| compound | space group | method | volume [A^3/atom] | experimental value |
|---|---|---|---|---|
| CsNa2MoF6 | P21/c | r2SCAN+U | 17.0 | - |
| CaNb2Rh3 | P4/mmm | r²SCAN | 17.6 | - |
| CoTaWO6 | P42nm | r2SCAN+U | 11.3 | - |
| C3H9ClN2O2 | P21 | r2SCAN+rVV10 | 9.0 | volume 9.47 Å³/atom (293 K, diffraction) |
| Cs3CuBr5 | I422 | r2SCAN+U+rVV10 | 37.8 | - |
| KCd2Zn2P3 | R-3m | r²SCAN | 22.5 | - |
| C6H4CsNO3 | P21/c | r2SCAN+rVV10 | 12.1 | volume 12.73 Å³/atom (296 K, diffraction) |
| ordered Sr0.5Ca2.5Zn2 | P4/mmm | r²SCAN | 28.8 | - |